When the (11-20) Zr3C surface in R-3m (6.5 Å film) is calculated with r2SCAN meta-GGA, the mean density of states in a window of roughly ±0.2 eV centred on E_F is 1.075 states/eV per atom.
When neutral zirconium on the germanium site (9-fold site) in ZrRh6Ge4 in P-6m2 (33-atom cell) is calculated with HSE12s, the mean density of states in a window of roughly ±0.4 eV centred on E_F is 0.360 states/eV per atom.
When an arsenic substitutional on phosphorus in HfFeP in Pnma (1 in 8) is calculated with r2SCAN meta-GGA, the lattice constant a is 6.238 Å, the b-axis lattice constant is 3.733 Å, the c lattice constant is 6.995 Å, the average of the 9 shortest interatomic distances from the doping site is 2.563 Å and the change in average atomic volume is 1.177 %.
We ran r2SCAN meta-GGA on the (100) Mg3IrCu surface in Cmcm (6.7 Å film) (remark: doubtful: the cell's symmetry or starting geometry may have kept it from a lower structure) and found that its workfunction is 4.04 eV.
When the (110) Ir4Co surface in I4/m (12.6 Å film) is calculated with HSE06 hybrid DFT (remark: doubtful: it includes the strain energy of another functional's geometry), the surface energy σ is 3.34 J m⁻².
When Bi4S3Se3 in Pmc21 is calculated with r2SCAN meta-GGA, the formation energy from the elements is -0.43 eV/atom.
When the (110) TiV2Ir surface in Ama2 (3.9 Å film) is calculated with r2SCAN+SOC (remark: doubtful: it includes the strain energy of another functional's geometry), the surface energy σ is 2.61 J m⁻².
When a neutral P-on-N antisite in Ga4NP2As in Pmm2 (32-atom cell, from the pure elements) is calculated with r2SCAN+SOC, the ΔE_f is -1.04 eV.
When an antimony substitutional on carbon in trigonal silver fulminate (AgNCO) (1 in 6) is calculated with GAM (remark: doubtful: it includes the strain energy of another functional's geometry), the ΔE_sub is 0.77 eV.
When Nb2O5 in C2/m is calculated with DFT (PBEsol) (remark: doubtful: a label or description may not fit the structure that was computed), the orientationally averaged effective hole mass (harmonic average) is 1.169 mₑ, the Voigt–Reuss–Hill shear modulus is 23.19 GPa and the Hill Young's modulus E_H is 61.85 GPa. Measurements on Nb2O5 (P2/m) find a shear modulus of 58.5 GPa (polycrystal, 295 K, sonic resonance). Measurements on Nb2O5 (phase not stated) find a Young's modulus of 150 GPa (ceramic, 293 K, hot pressed, approximate).
When a neutral Cu interstitial in RuTlTeO6 in P312 (27-atom cell) is calculated with HSE12, the net spin magnetic moment per cell is 4 Bohr magnetons and the maximum local spin moment is 1.196 Bohr magnetons.
We ran r2SCAN+D3(BJ) on Li substituting for Mg (13-fold site) in Mg3Sc4Cu in P4/mmm (1 in 12) and found that its mean density of states in a window of roughly ±0.4 eV centred on E_F is 0.910 states/eV per atom.
When a nitrogen substitutional on oxygen (site 1 of 5) in NaBaScSi2O7 in P2_1/m (1 in 14) is calculated with SevenNet-0 (machine-learned potential), the ΔE_sub is 5.09 eV.
We ran DFT-LDA on the (110) surface of BeCdSe2 in I-42d (4.0 Å film) and found that its IP is 6.35 eV.
When Ti15In6BiAs2 in Fmmm is calculated with r2SCAN meta-GGA, the volumetric mass density is 6.868 g/cm3, the mean nearest-neighbour distance is 2.822 Å, the lattice constant a is 5.853 Å, the b-axis lattice constant is 16.64 Å, the c lattice constant is 17.53 Å and the mean nearest-neighbour (NN) distance of bismuth for a coordination number of 12 is 2.931 Å.
When Ba substituting for Sr in Sr2Pd4GeAs3 in C222 (1 in 6) is calculated with HSE06 hybrid DFT (remark: doubtful: it includes the strain energy of another functional's geometry), the ΔE_sub is 0.05 eV.